GGA-PBEsol gives BaSr2Ti3O9 [P-3m1] a volume of 12.0 Å³/atom.
PBE+D3(BJ) gives BiTaTe<sub>4</sub> [P2/m] a volume of 30.3 Å³/atom.
PET-OMat-S (machine-learned potential) gives CrCoCl<sub>4</sub> [Cmmm] (under 2 GPa) a volume of 19.3 Å³/atom.
GGA-PBEsol gives In<sub>3</sub>GaAl<sub>2</sub>N<sub>6</sub> [P3m1] (under biaxial strain of -1.2% in the (11-20) plane) a volume of 12.9 Å³/atom.
GGA-PBEsol predicts that ZrTi<sub>2</sub>Si<sub>3</sub>O<sub>12</sub> [P1] has a volume of 16.4 Å³/atom.
PET-OMAD-S (machine-learned potential) predicts that WHfS4 [Cmmm] has a volume of 19.9 Å³/atom.
GGA-PBEsol gives L10 FePt [P4/mmm] (+1% biaxial strain in the (001) plane) a volume of 13.5 Å³/atom. When unstrained FePt (P4/mmm) is measured, the volume is 13.70 Å³/atom (diffraction).
GGA-PBE predicts that perovskite barium zirconium trisulfide (under biaxial strain of -1.5% in the (010) plane) has a volume of 24.8 Å³/atom.